Computed values

[TPSS] double perovskite Ba2CoWO6: net moment = 0.3 μB per atom [measured: saturation moment per atom 0.21 μB (in a saturating field, 1.6 K, pulsed-field magnetization)]
[r²SCAN] rhombohedral Y2TeS [R-3m, no. 166]: density of states within about 0.2 eV of the Fermi level = 0.332 states/eV per atom, mean Fermi velocity = 3.777 10⁵ m/s, shear modulus (Hill average) = 39.89 GPa, Young's modulus (Hill average) = 102.2 GPa, energy relative to the P63/mmc structure = 35.50 meV/atom, Poisson's ratio (Hill average) = 0.282
[DFT-LDA] rhombohedral Ta4Cr3C7 [R3, no. 146], spins 120° order: net moment = 0.0 μB per atom
[GGA-PBEsol] tetragonal MgPb2ZnS4 [I-4, no. 82], at 3 GPa: density = 6.067 g/cm³, mean distance to the nearest neighbour = 2.453 Å, shortest distance from Pb to its first shell of neighbours = 2.820 Å, longest distance from Pb to its first shell of neighbours = 2.880 Å
[MACE-MPA-0 (machine-learned potential)] trigonal CsLiIrCl6 [P312, no. 149]: elastic constant C44 = 6.75 GPa, Poisson's ratio (Hill average) = 0.323, longitudinal speed of sound in a polycrystal = 2.637 km/s, transverse speed of sound in a polycrystal = 1.347 km/s, elastic Debye temperature = 140.9 K
[r²SCAN+SOC] La2Ti2HfZrPt4 [C222]: volume = 22 Å³ per atom
[HSE06+BSE] Mg2PN3 [Cmc21], +2.4% uniaxial strain along [010]: binding energy of the lowest direct exciton = 0.586 eV, refractive index at 589 nm with excitons = 2.114
[HSE] triclinic Sc2W2BC2 [P1, no. 1], -1.6% biaxial strain in the (001) plane: volume = 13 Å³ per atom